DFT results

We ran PBEsol+DMFT on NaAgMnTe2 (Cm, #8) (P = 0.5 GPa) and found that its largest lasting magnetic moment of any d shell in the paramagnetic regime is 4.807 Bohr magnetons and its largest instantaneous d-shell magnetic moment is 4.828 Bohr magnetons. When GaAl5P4As2 (Cm, #8) is calculated with HSE06@PBE, the calculated energy band gap is 2.28 eV. When molybdenum tetrachloride (MoCl4) (C2/m, #12) is calculated with r2SCAN+rVV10 (remark: doubtful: the cells may be in different spin or electronic states, so their differences needn't come from the stated change), the average nearest-neighbor distance is 2.344 Å and the avg. NN distance at the Mo site (6 neighbors) is 2.382 Å. We ran hybrid DFT (HSE06) on CaMg2NiSe4 (Fmmm) and found that its mean atomic volume is 21.1 Å^3/atom. We ran HSE12 on chalcopyrite magnesium germanium phosphide (biaxial ε_∥ = +3%, (001) plane) and found that its strong-absorption onset (α = 10 μm⁻¹) is 3.027 eV, its reflectivity at 589 nm is 26.70 %, its n(589 nm) is 3.138, its extinction coefficient at 589 nm is 0.000, its n(193 nm) is 2.054 and its extinction coefficient at 193 nm is 2.542. When La3Au3Sb4 (I-43d, #220) is calculated with hybrid DFT (HSE06), the calculated lowest direct band-gap energy E_dir is 1.022 eV. Experiment gives it a smallest direct gap of 0.7 eV (polycrystal, optical reflectivity). We ran hybrid DFT (HSE06) on CsRb4CuSb2 (R-3m) (+1.5% shear strain between [0001] and [1-100]) and found that its calculated energy band gap is 1.33 eV. We ran DFT (LDA) on TaW2ReS8 (Cm, #8) (remark: doubtful: it includes the strain energy of another functional's geometry) and found that its formation enthalpy is -1.03 eV per atom. When MgZn6Te7 (R3m, #160) is calculated with DFT (r2SCAN), the formation enthalpy is -0.63 eV per atom. When SnGeSi4N8 (I-4, #82) is calculated with rSCAN, the mean atomic volume is 10.6 Å^3/atom. We ran DFT (r2SCAN) on Mn2Fe5Ni (P4mm, #99) and found that its average DOS within approximately ±0.2 eV of the Fermi level is 0.694 states/eV per atom, its spin polarization near E_F is -53.34 % and its maximum site-projected spin moment is 3.354 Bohr magnetons. We ran r2SCAN+rVV10 on Bi2Se3 (P31c) and found that its CBM effective mass is 0.25 m0. Experiment gives Bi2Se3 (trigonal, R-3m) an electron mass of 0.15 m_e (density-of-states). We ran M08-HX on Rb4Te3Se (Pm, #6) (biaxial ε_∥ = +1.5%, (001) plane) and found that its calculated lowest direct band-gap energy E_dir is 4.011 eV. When 2H-VS2 (P63/mmc) is calculated with r2SCAN+D3(BJ) (remark: doubtful: a missing or small moment may come from starting with too little spin, or none), the relative energy (octahedral 1T polymorph taken as zero) is -38.04 meV atom⁻¹. We ran rev-vdW-DF2 on 3R-tantalum diselenide (R3m, #160) (P = 6 GPa) and found that its average DOS within approximately ±0.2 eV of the Fermi level is 0.776 states/eV per atom and its Fermi velocity averaged over the Fermi surface is 2.897 10⁵ m/s. We ran rVV10 on VNi2Te6 (C2/m, #12) and found that its formation enthalpy is -0.15 eV per atom. We ran DFT (PBEsol) on ScBi3Al2O9 (C2/m, #12) (remark: doubtful) and found that its directional harmonic mean hole mass ⟨1/m_h*⟩⁻¹ is 1.566 m0. We ran DFT (PBEsol) on InPb2 (I4/mmm, #139) (remark: doubtful) and found that its Fermi velocity averaged over the Fermi surface is 11.45 10⁵ m/s. We ran hybrid DFT (HSE06) on WPt3 (R-3m, #166) and found that its compression modulus is 287 GPa. When BaSrInSbO6 (F-43m, #216) is calculated with DFT (r2SCAN), the formation enthalpy is -2.44 eV per atom. We ran Stillinger-Weber (force field) on Cd3Hg3S2Se4 (P3m1, #156) and found that its G_Hill is 26.72 GPa, its aggregate Young's modulus Y (VRH) is 69.21 GPa, its C11 is 94.30 GPa, its C12 is 39.28 GPa, its C13 is 35.51 GPa and its C33 is 98.17 GPa. We ran DFT (r2SCAN) on ZnAl2SnN4 (Pm, #6) and found that its calculated energy band gap is 1.23 eV. When thiourea (CH4N2S) (Pnma, #62) (+1.2% [001] uniaxial strain) is calculated with r2SCAN+D3(BJ), the E_strain is 0.094 meV atom⁻¹ and the stress along the uniaxial loading direction (positive for tension) is 0.232 GPa. When In3PAs2 (I-4m2, #119) is calculated with DFT (LDA), the formation enthalpy is -0.21 eV per atom. We ran hybrid DFT (HSE06) on RbY2TlSe4 (P-6m2, #187) and found that its calculated lowest direct band-gap energy E_dir is 3.336 eV and its directional harmonic mean hole mass ⟨1/m_h*⟩⁻¹ is 0.706 m0. We ran DFT (r2SCAN) on Al4InGaP4As2 (Cm, #8) (+1.5% [001] uniaxial strain) and found that its CBM effective mass is 0.34 m0. When TaRhNi2 (P4/mmm, #123) is calculated with DFT (r2SCAN), the compression modulus is 255 GPa. We ran DSH on Mg2GaVO6 (R3) (on the lattice of Mg2InVO6) and found that its calculated lowest direct band-gap energy E_dir is 4.576 eV. When Ta5Ni (C2/m, #12) is calculated with PET-OMat-S (machine-learned potential), the compression modulus is 197 GPa. We ran OFR2 on Rb2PdS2 (Cmc21, #36) and found that its CBM effective mass is 0.82 m0. When PbCoS2 (P4/nmm, #129) (FM state) is calculated with DFT (r2SCAN) (remark: doubtful), the maximum site-projected spin moment is 1.378 Bohr magnetons. When CoNi2Ag3Sn6 (Pm, #6) (in the CoNi2Ag3Al6 lattice) is calculated with DFT (PBEsol), the average nearest-neighbor distance is 2.537 Å and the mean distance between the Sn site and its first-shell neighbors is 2.714 Å.